DFT results

[DFT-r2SCAN] cerussite (PbCO3) [Pnma], (102) surface: E_surf = 0.28 J/m2
[DFT-r2SCAN] Pb4Zr9N6 [R-3m], (0001) surface: r2SCAN E_ads(H2O, molecular) = -0.10 eV
[r2SCAN+rVV10] Bi2S [P-3m1, #164], (0001) slab: work function φ = 5.25 eV
[DFT-r2SCAN] CoNi2H [P-3m1, #164]: computed energy gap = 0.00 eV
[DFT-r2SCAN] BaVO3Cl [Pnma, #62]: mass density = 4.41 g/cc, energy above the convex hull of competing phases = -16 meV/atom, cohesive energy = 5.62 eV/atom
[r2SCAN+U] Y16Ni15PoO56 [R-3m] (remark: the magnetic order is undecided): net magnetization = 0.02 μ_B/atom
[DFT-r2SCAN] GdY2Sc2ZrO8(O2)2 [Cm, #8] (remark: the magnetic order is undecided): net magnetization = 0.44 μ_B/atom
[r2SCAN+rVV10] AgS2 [Pnnm, #58]: bulk modulus = 70 GPa
[DFT-r2SCAN] FeSiAsP [Pnma, #62], (100) slab, NM calculation: E_surf = 1.29 J/m2
[r2SCAN with spin-orbit coupling] CuAu-type InGaAs2: linear-in-k spin-splitting parameter of the conduction band edge from r²SCAN = 0.07 eV Å, proportion of Rashba-type spin texture at the CB edge calculated with r²SCAN = 0.00 %, r²SCAN single-axis weight of the spin polarisation at the bottom of the conduction band = 50 %, overall uniaxial spin fraction at the conduction band minimum in r²SCAN = 50 %, valence-band-edge valley splitting calculated with r²SCAN = 0.000 meV
[DFT-r2SCAN] Zr2Cu2Zn15 [R-3m, #166]: volume = 14.4 Å³ per atom
[r2SCAN+rVV10] Rh3SbTe2 [Cmcm, #63]: mass density = 9.73 g/cc, energy above the convex hull of competing phases = 38 meV/atom, cohesive energy = 4.62 eV/atom, N(E_F) = 0.46 per eV per atom
[r2SCAN+rVV10] InGa3S6 [Pc], (110) surface: E_surf = 0.58 J/m2
[DFT-HSE06] LaOSe [I4/mmm, #139]: computed energy gap = 2.12 eV
[DFT-r2SCAN] perovskite CaOsO3, (210) slab: E_surf = 1.30 J/m2
[DFT-r2SCAN] Ti4Fe3Co [R-3m, #166], (02-21) slab: E_surf = 2.64 J/m2
[DFT-HSE06] K2CdO2 [Pbcn, #60]: computed E_g^dir = 2.85 eV, computed E_g (with SOC) = 2.79 eV
[DFT-r2SCAN] Hf3CoPt2SnSb2 [Imm2]: E_form = -0.83 eV/atom
[optB86b-vdW] Li6CaTe4 [P42/nmc]: E_form = -1.09 eV/atom
[r2SCAN+rVV10] Ca3HgTe3Se [Pm-3m]: E_form = -1.49 eV/atom
[DFT-r2SCAN] GaAl3N4 [I-42m]: E_form = -1.37 eV/atom
[DFT-HSE06] CsLiO [Pnma, #62]: computed E_g^dir = 3.85 eV, computed E_g (with SOC) = 3.70 eV, mass density = 4.41 g/cc, energy above the convex hull of competing phases = 52 meV/atom
[DFT-HSE06] Ra2Sr2Ta3NbO14 [Pmm2]: computed E_g (with SOC) = 3.08 eV, mass density = 7.60 g/cc, energy above the convex hull of competing phases = -3 meV/atom
[DFT-r2SCAN] Cu5Mo4O12 [C2/m, #12]: mass density = 5.45 g/cc, energy above the convex hull of competing phases = 115 meV/atom, cohesive energy = 5.09 eV/atom, N(E_F) = 0.30 per eV per atom
[DFT-HSE06] magnesium peroxide (MgO2) [Pnnm, #58]: computed energy gap = 5.68 eV [expt.: MgO2 (Pa-3): optical gap = 4.41 eV (nanostructure, UV-Vis absorption)]
[DFT-r2SCAN] La4Zn2TaVO12 [P-1] (remark: the magnetic order is undecided): largest atomic magnetic moment = 1.47 μ_B, volume magnetization μ_0M = 0.09 T, energy gain of the FM state over the most stable alternative spin configuration = -4 meV per magnetic atom
[DFT-r2SCAN] glaserite-type K3ScV2O8: bulk modulus = 56 GPa
[r2SCAN+rVV10] Ca2Y2Te5 [P-3m1, #164]: shear elastic modulus = 18 GPa, tensile modulus = 45 GPa
[DFT-HSE06] CsBaTa2O6F [P4/mmm]: volume = 16.4 Å³ per atom
[r2SCAN+rVV10] Ba3Ir4B4 [I4/mmm, #139], (001) slab: E_surf = 0.40 J/m2
[DFT-r2SCAN] Ti16N17 [P-6m2, #187]: shear elastic modulus = 194 GPa, tensile modulus = 477 GPa
[DFT-r2SCAN] Ra2RhH6 [Fm-3m], (331) surface: work function φ = 2.04 eV